DFT results

| crystal | space group | case | method | remark | result | observed |
|---|---|---|---|---|---|---|
| ordered Cs2.5K0.5Sb | P-6m2, No. 187 | using the Cs5KBi2 cell parameters | hybrid DFT (HSE06) | - | calculated band gap E_g 0.47 eV | - |
| beta-CuCNS | R3m, No. 160 | - | hybrid DFT (HSE06) | - | calculated lowest direct bandgap 3.664 eV; directionally averaged hole effective mass (harmonic mean) 0.695 m_e | CuCNS (rhombohedral beta-CuCNS, R3m): smallest direct gap = 3.84 eV (film, UV-vis absorption) |
| TiMnO3 | R3c | - | DFT-PBEsol | not the ground state | formation enthalpy -2.43 eV atom⁻¹ | TiMnO3 (pyrophanite, R-3): formation enthalpy = -1358.6 kJ/mol (298.15 K) |
| LaMoN3 | P21/m | +2% biaxial strain in the (001) plane | hybrid DFT (HSE06) | - | calculated lowest direct bandgap 2.442 eV | - |
| KSnSb | P6_3mc, No. 186 | - | DFT (LDA) | doubtful: the gap is so narrow that the bands may be inverted | directionally averaged hole effective mass (harmonic mean) 0.212 m_e | - |
| Rh4AuMg3 | I4_1/amd, No. 141 | - | DFT-PBEsol | - | near-Fermi-level density of states (DOS, window half-width ≈ 0.4 eV) 0.849 states/eV per atom; configurational energy (P4/mmm ordering taken as zero) -8.582 meV per atom | - |
| PtPdGeSi | Pm | - | BLYP | - | near-Fermi-level density of states (DOS, window half-width ≈ 0.2 eV) 0.301 states/eV per atom | - |
| Li2NbVSe4 | P-6m2, No. 187 | - | hybrid DFT (HSE06) | - | calculated band gap E_g 0.56 eV | - |
| NiAs-type NbS | - | ε_[11-20] = -2.25%, uniaxial | DFT (LDA) | - | near-Fermi-level density of states (DOS, window half-width ≈ 0.2 eV) 0.675 states/eV per atom; average Fermi velocity 5.124 10⁵ m/s | - |
| WSBr4 | P-1, No. 2 | - | DFT (LDA) | doubtful | directionally averaged hole effective mass (harmonic mean) 1.856 m_e | - |
| Sr2PbB3P3O15 | C2 | - | hybrid DFT (HSE06) | - | calculated band gap E_g 6.72 eV | - |
| ramsdellite TiO2 | Pnma | - | GFN1-xTB (tight binding) | - | volume per atom 9.8 Å^3/atom | volume = 11.43 Å³/atom (diffraction) |
| Ti5FeZn4 | P4/mmm, No. 123 | using the Zr5FeZn4 cell parameters | DFT-PBEsol | - | near-Fermi-level density of states (DOS, window half-width ≈ 0.2 eV) 0.781 states/eV per atom; spin polarization P close to the Fermi level 3.96 %; maximum spin magnetic moment on a single atom 1.591 Bohr magnetons; magnetocrystalline anisotropy per atom (positive favours an easy axis over an easy plane) 0.001 meV per atom; MAE density (easy axis if positive) 0.011 MJ/m³; orbital moment of the most magnetic element 0.036 Bohr magnetons | - |
| NaAu3ZrTe4 | Ima2, No. 46 | - | SevenNet-l3i5 (machine-learned potential) | - | formation enthalpy -0.46 eV atom⁻¹ | - |
| Ba6Ni5O15 | R32 | at 9 GPa | BEEF-vdW | - | volume per atom 13.4 Å^3/atom | - |
| La6InSe8 | Fm-3m, No. 225 | - | MS-PBEl | - | volume per atom 30.1 Å^3/atom | - |
| PbCrS2 | P4/nmm, No. 129 | - | DFT (r2SCAN) | - | formation enthalpy -0.68 eV atom⁻¹ | - |
| Sn5S2Se3 | I4/mmm | - | DFT-PBEsol | - | volume per atom 25.3 Å^3/atom | - |
| 1T-SiTe2 | - | ε_[1-100] = +2.4%, uniaxial | DFT (LDA) | - | near-Fermi-level density of states (DOS, window half-width ≈ 0.2 eV) 0.474 states/eV per atom; average Fermi velocity 5.417 10⁵ m/s; strain energy 2.770 meV per atom; σ (uniaxial, tension positive) 1.139 GPa | - |
| Al2Ni | I4/mcm, No. 140 | - | WC | doubtful: it includes the strain energy of another functional's geometry | formation enthalpy -0.49 eV atom⁻¹ | - |
| TiSnPtSe6 | P3m1, No. 156 | ε_[1-100] = -1%, uniaxial | r2SCAN+D3(BJ) | - | volume per atom 23.2 Å^3/atom | - |
| MnBi2FeO6 | R-3, No. 148 | - | LDA+U | - | maximum spin magnetic moment on a single atom 3.503 Bohr magnetons | - |
| In5Ga2SbN8 | P3m1, No. 156 | using the In5Ga2AlN8 cell parameters | DFT (r2SCAN) | - | average nearest-neighbour interatomic distance 2.042 Å; average distance from the Sb site to its 4 nearest neighbors 2.222 Å | - |
| Nb4MgC2As | P-6m2, No. 187 | - | PET-OMAD-S (machine-learned potential) | - | c44 85.85 GPa; isotropic Poisson ratio (VRH) 0.247; polycrystalline P-wave velocity 5.987 km/s; polycrystalline shear wave velocity 3.469 km/s; θ_D^el 465.8 K | - |
| W4NbMo5 | P4/mmm | - | vdW-DF-C09 | - | calculated band gap E_g 0.00 eV | - |
| MgSc2N | P63/mmc | - | AM05 | - | near-Fermi-level density of states (DOS, window half-width ≈ 0.2 eV) 1.000 states/eV per atom | - |
| In3Ga4Sb3As4 | R3m | -2% biaxial strain in the (10-10) plane | PET-MAD-S 1.6 (machine-learned potential) | - | strain energy 7.804 meV per atom; mean in-plane stress (negative in compression) -2.246 GPa | - |
| NbMn2Te6 | C2/m, No. 12 | - | DFT (LDA) | doubtful: it includes the strain energy of another functional's geometry | formation enthalpy -0.17 eV atom⁻¹ | - |
| CaCu3O4 | Pm-3n, No. 223 | - | BEEF-vdW | - | near-Fermi-level density of states (DOS, window half-width ≈ 0.4 eV) 0.406 states/eV per atom | - |
| Y4GeBiSe2 | Cmmm, No. 65 | - | DFT-PBEsol | - | volume per atom 25.2 Å^3/atom | - |
| ordered In0.25Sc0.75N | R3m, No. 160 | - | DFT-PBEsol | - | G_Hill 45.41 GPa; isotropic Young's modulus in the Voigt–Reuss–Hill (VRH) scheme 123.4 GPa; c11 228.1 GPa; c12 116.5 GPa; c13 96.99 GPa | - |
| Nb2TaSiGe5 | C2, No. 5 | - | DFT (r2SCAN) | - | density 8.827 g/cm3; average nearest-neighbour interatomic distance 2.633 Å; unit cell dimension a 4.946 Å; b lattice parameter 8.565 Å; lattice parameter c 6.733 Å; lattice parameter β (conventional cell) 90.08 degrees | - |